[PET-OMAD-S (machine-learned potential)] HfSiC2 in P6_3mc: elastic constant C44 = 28.74 GPa, Poisson's ratio (Hill average) = 0.347, longitudinal speed of sound in a polycrystal = 5.722 km/s, transverse speed of sound in a polycrystal = 2.769 km/s, elastic Debye temperature = 393.5 K
[DFT-LDA] TiSSe in P2_1/m (remark: doubtful: it includes the strain energy of another functional's geometry): energy of formation = -1.31 eV/atom
[PBE+D3(BJ)] BiSbSeTe2 in R3m: bulk modulus = 39 GPa
[DFT (PBEsol)] CoZnO2 in Cm, (001) biaxial strain, ε = -1.5%: longest distance from O to its first shell of neighbours = 1.978 Å, strain normal to the (001) plane = 1.416 %
[DFT (PBE)] NaAgSe in P4/nmm, (001) biaxial strain, ε = -0.75% (remark: doubtful: the pseudopotential, basis or grid may have caused an error): lowest optical phonon at the zone centre (negative if imaginary) = 53.34 cm⁻¹
[DFT (PBE)] 4H-ZnS, (0001) biaxial strain, ε = -0.75%: volume = 19.9 Å³/atom; vs observed: unstrained ZnS (4-layer polytype, P63mc): volume = 19.81 Å³/atom (diffraction)
[PBE0@PBE] Na2H6SeSO10 in P1: calculated smallest direct gap = 6.889 eV
[DFT (PBE)] LaBiTi2O6 in P4/mmm, at 8 GPa: density of states within about 0.2 eV of the Fermi level = 0.559 states/eV per atom
[DFT (r2SCAN)] MgO in Fm-3m (remark: without LO-TO splitting): top optical phonon = 399 cm-1; vs observed: highest zone-centre phonon = 396.5 cm⁻¹ (rocksalt, single crystal, 295 K, infrared reflectance)
[DFT (r2SCAN)] Mg3Y2Sb4 in P-43m: density = 3.850 g/cm³, mean distance to the nearest neighbour = 2.932 Å, lattice constant a = 6.827 Å, mean distance from the Sb site to its 5 nearest neighbours = 2.948 Å
[DFT-LDA] Pb3SSeTe in P3m1: energy of formation = -0.49 eV/atom
[DFT (PBE)] RhCo3 in Cmmm, strained +4.5% in shear between [001] and [010]: density of states within about 0.2 eV of the Fermi level = 1.312 states/eV per atom, spin polarisation near the Fermi level = -50.35 %, largest spin moment on one atom = 1.798 μB, energy relative to the unstrained cell = 10.64 meV/atom, shear stress = 6.421 GPa
[DFT (PBE)] Na2NiVO4 in C2/m: largest spin moment on one atom = 1.472 μB
[DFT (PBE)] PbSiO3 in Pm-3m, (111) biaxial strain, ε = -0.8% (remark: without LO-TO splitting): top optical phonon = 548 cm-1
[DFT (PBE)] zinc-blende GaAs, +3% [110] uniaxial strain, lateral dimensions fixed: lowest optical phonon at the zone centre (negative if imaginary) = 241.3 cm⁻¹
[HSE06@PBE] bütschliite K2CaC2O6, (0001) biaxial strain, ε = -0.5%: calculated band gap = 6.16 eV
[RPBE+D3] LaAlGe in I4_1md (remark: doubtful): density of states within about 0.2 eV of the Fermi level = 0.233 states/eV per atom
[DFT-LDA] CdAl3 in P-6m2 (remark: doubtful): density of states within about 0.2 eV of the Fermi level = 0.303 states/eV per atom, mean Fermi velocity = 10.86 10⁵ m/s
[r2SCAN+D3(BJ)] B6N5P in P-6m2: hole mass (harmonic mean over directions) = 0.084 m_e
[B3PW91] SiGe7 in P-43m, (001) biaxial strain, ε = -0.5%: calculated smallest direct gap = 1.072 eV
[DFT (PBE)] InGa2As3 in P6_3mc: volume = 25.7 Å³/atom
[SevenNet-0 (machine-learned potential)] CuZnSn2O6 in R3: lowest optical phonon at the zone centre (negative if imaginary) = 67.45 cm⁻¹
[DFT (PBEsol)] HfTi3O8 in Cm, (001) biaxial strain, ε = +2.4%: longest distance from O to its first shell of neighbours = 2.444 Å, strain normal to the (001) plane = -2.151 %
[DFT-LDA] Ge5Si3 in R3m, (0001) biaxial strain, ε = -1.5%: energy relative to the unstrained cell = 6.264 meV/atom, mean in-plane stress, positive in tension = -3.134 GPa